RuCu4Al10 [R-3m] was studied in PBEsol, where its a-axis lattice constant equals 4.057 Å and its lattice constant c equals 50.18 Å. Within PBE, cobalt metal [#225] is found to have a cell volume per atom of 10.9 A^3/atom. Measurements on it find a volume of 11.17 Å³/atom (diffraction). Within optB88-vdW, an isolated sheet of aluminium nitride is found to have a theoretical maximum bandgap in the neighbourhood of the Fermi energy of 3.220 eV and a theoretical HOMO-LUMO energy gap ΔE_HL of 3.220 eV. a (112̄0)-oriented ordered AlP₀.₅As₀.₅ surface [#160] (9.9 Å film) was studied in r2SCAN+D4, where its VBM depth below vacuum equals 5.77 eV. Ni3S2 [R32] was studied in PBEsol, where its a-axis lattice constant equals 5.640 Å, its lattice constant c equals 7.008 Å, its ρ_calc equals 6.198 g/cm³, its average distance from each atom to its closest neighbor equals 2.217 Å and its shortest interatomic distance equals 2.217 Å. As measured, Ni3S2 (R32) has a = 5.741, c = 7.139 Å and a density of 5.91 g/cm³ (hazelwoodite, from unit cell). An isolated sheet of ordered Bi₂Se₀.₅S₂.₅ [#6] (2 layers) was studied in PBE+D3(BJ) (remark: doubtful), where its EA equals 5.09 eV. Within PBEsol, ReCoB [#62] is found to have a mean density of states in a window of roughly ±0.4 eV centred on E_F of 0.677 states/eV per atom. Within r²SCAN, a (001)-oriented manganese monophosphide surface [#62] (8.7 Å film) is found to have a theoretical band gap of 0.00 eV. In the lab, bulk MnP (Pnma) shows a band gap of 0 eV (a metal, no gap).